Calculated properties

Q: What does DFT-LDA give for hcp Y (space group No. 194)?
A: The softest optical mode frequency at q = 0 (negative if unstable) is 86.02 cm⁻¹.

Q: What does TPSS give for Li2NbBiO6 (space group R3) (remark: doubtful: it includes the strain energy of another functional's geometry)?
A: The formation energy per atom is -1.80 eV/atom.

Q: What does DFT (PBE) give for hexagonal YFe$_3$Sn$_2$ (space group No. 189)?
A: The largest atomic spin magnetic moment is 2.300 μ_B.

Task: estimate the DFT-LDA result for trigonal MgSnZn$_2$O$_4$ (space group No. 156).
Answer: formation energy per atom -1.83 eV/atom

Task: estimate the MACE-MPA-0 (machine-learned potential) result for orthorhombic CrZn$_3$As$_2$Cl$_2$ (space group No. 35) (remark: without LO-TO splitting).
Answer: highest-frequency Γ mode without LO–TO splitting 270 cm⁻¹

Task: estimate the DFT-LDA result for MoP (space group P-6m2) (-1.6% uniaxial strain along [0001]).
Answer: V/N 13.9 Å³/atom
When unstrained MoP (P-6m2) is measured, the volume is 14.35 Å³/atom (diffraction).

Task: estimate the DFT (PBEsol) result for cubic Ni$_4$InBi (space group No. 216).
Answer: magnetization M 0.01 μB/atom

Q: What does HSE06@PBE give for trigonal Ga$_5$AlP$_4$As$_2$ (space group No. 156) (under uniaxial strain of +1.6% in the [11-20] direction, other dimensions fixed)?
A: The computed smallest direct gap is 1.406 eV.

Q: What does GFN1-xTB (tight binding) give for monoclinic In$_2$GaN$_3$ (space group No. 6) (under uniaxial strain of -2.4% in the [010] direction)?
A: The V/N is 15.5 Å³/atom.

Task: estimate the r2SCAN meta-GGA result for HfN (space group F-43m).
Answer: V/N 14.5 Å³/atom
Experiment gives HfN (Fm-3m) a volume of 11.53 Å³/atom (diffraction).

Q: What does DFT (PBEsol) give for trigonal Si$_5$C$_3$Ge$_2$ (space group No. 156)?
A: The a-axis lattice constant is 3.060 Å, the unit cell dimension c is 16.66 Å, the mass density is 3.954 g/cm3 and the mean nearest-neighbor separation is 2.087 Å.

Q: What does rev-vdW-DF2 give for face-centered cubic Pt?
A: The C$_{44}$ is 81.64 GPa.
When it is measured, the C44 is 76.5 GPa (single crystal, 300 K).

Q: What does GW (G0W0@PBE) give for rhombohedral GaP (space group No. 166) (12 GPa)?
A: The computed energy gap is 1.10 eV.
In experiments on GaP (zincblende, F-43m) at ambient pressure, the band gap is 2.27 eV (300 K, indirect).

Q: What does DFT-LDA give for monoclinic Ge$_4$SSe$_2$Te (space group No. 6) (under uniaxial strain of +2% in the [100] direction, other dimensions fixed)?
A: The computed energy gap is 0.70 eV.

Q: What does optB88-vdW give for trigonal Cs$_2$PtC$_2$ (space group No. 164)?
A: The hole conductivity effective mass (directional harmonic mean) is 0.390 m_0.

Task: estimate the TPSS result for tetragonal Sr$_3$HfTi$_2$O$_9$ (space group No. 123) ((110) in-plane biaxial strain of -0.8%).
Answer: computed smallest direct gap 2.206 eV

Task: estimate the r2SCAN meta-GGA result for a 2D slab of Zr$_2$S$_3$Se (biaxially strained in plane by +1.6%).
Answer: mean nearest-neighbor separation 2.576 Å, vertical height h between the lowest and highest atoms 3.205 Å, minimum first-shell coordination distance d$_{min}$ of Se 2.684 Å and longest Se–neighbour distance in the first coordination sphere 2.770 Å

Q: What does HSE06@PBE give for clinoenstatite-type MgGeO$_3$?
A: The computed smallest direct gap is 4.306 eV.
Experimentally, MgGeO3 (Pbca) has an optical gap of 5.68 eV (polycrystal, 295 K, diffuse reflectance).

Task: estimate the DFT (PBE) result for a 2D slab of GaSe (keeping the GaTe lattice).
Answer: mean nearest-neighbor separation 2.521 Å, vertical height h between the lowest and highest atoms 5.006 Å and ⟨d⟩ from the Se site to its 3 NNs 2.577 Å

Task: estimate the Tersoff (force field) result for hexagonal SiGe (space group No. 187) ((10-10) in-plane biaxial strain of -0.5%).
Answer: V/N 21.1 Å³/atom

Task: estimate the WC result for hexagonal ZrCo$_6$Ge$_6$ (space group No. 191) ((11-20) in-plane biaxial strain of +0.8%).
Answer: V/N 13.1 Å³/atom
Measurements on unstrained ZrCo6Ge6 (P6/mmm) find a volume of 13.32 Å³/atom (diffraction).

Task: estimate the DFT (PBEsol) result for B2 AuZn (15 GPa).
Answer: N(E) within ~0.2 eV of E$_F$ 0.225 states/eV per atom, Fermi velocity averaged over the Fermi surface 14.74 10⁵ m/s, polarization-averaged intraband plasma energy 9.814 eV and ρ$_{0λ}$ averaged over transport directions 7.766 10⁻¹⁶ Ω m²

Q: What does PET-MAD-S 1.6 (machine-learned potential) give for rhombohedral Mg-Sn-Bi compound MgSnBi2 (space group #160)?
A: The formation energy per atom is -0.03 eV/atom.

Q: What does DFT (PBEsol) give for cubic perovskite BaTiO$_3$?
A: The V/N is 12.6 Å³/atom.
As measured, BaTiO3 (Pm-3m) has a volume of 12.86 Å³/atom (diffraction).

Task: estimate the DFT (PBE) result for trigonal GaBNP (space group No. 156) (5 GPa).
Answer: relative volume variation -2.988 %

Q: What does DFT (PBE) give for beta-quartz SiO$_2$?
A: The structural energy difference relative to the P6422 form is 0.00 meV/atom.

Q: What does r2SCAN meta-GGA give for Fe3Nb4O12F2 (space group R-3m)?
A: The computed gap between occupied and unoccupied bands at the sampled k-points (may overestimate the band gap, reported as 0 below 0.1 eV) is 1.00 eV.

Task: estimate the DFT (PBEsol) result for tetragonal BiRuO$_3$ (space group No. 99).
Answer: N(E) within ~0.2 eV of E$_F$ 0.494 states/eV per atom

Q: What does rev-vdW-DF2 give for CdSiSe2 (space group P-6m2)?
A: The V/N is 26.3 Å³/atom.

Task: estimate the r2SCAN meta-GGA result for FeVO4 (space group F222).
Answer: magnetization M 0.00 μB/atom

Task: estimate the DFT (PBEsol) result for monoclinic HfZr$_7$N$_8$ (space group No. 12).
Answer: a-axis lattice constant 11.12 Å, unit-cell parameter b 6.432 Å, unit cell dimension c 5.571 Å, mass density 8.207 g/cm3, mean nearest-neighbor separation 2.257 Å and conventional unit-cell parameter β 109.4 deg

Task: estimate the rVV10 result for monoclinic Ga$_2$AlBN$_4$ (space group No. 8) (1.5 GPa) (remark: doubtful).
Answer: hole conductivity effective mass (directional harmonic mean) 0.705 m_0